First-principles data

- double perovskite Ba2FeMoO6 (space group No. 225), +1.5% uniaxial strain parallel to [111]: GGA-PBEsol average volume per atom 13.1 Å³ per atom; vs experiment: unstrained Ba2FeMoO6 (Fm-3m): volume 13.13 Å³/atom (diffraction)
- cubic NiS (space group No. 225): GGA-PBEsol (remark: doubtful: it includes the strain energy of another functional's geometry) energy difference ΔE with respect to the P-3m1 phase 67.84 meV/atom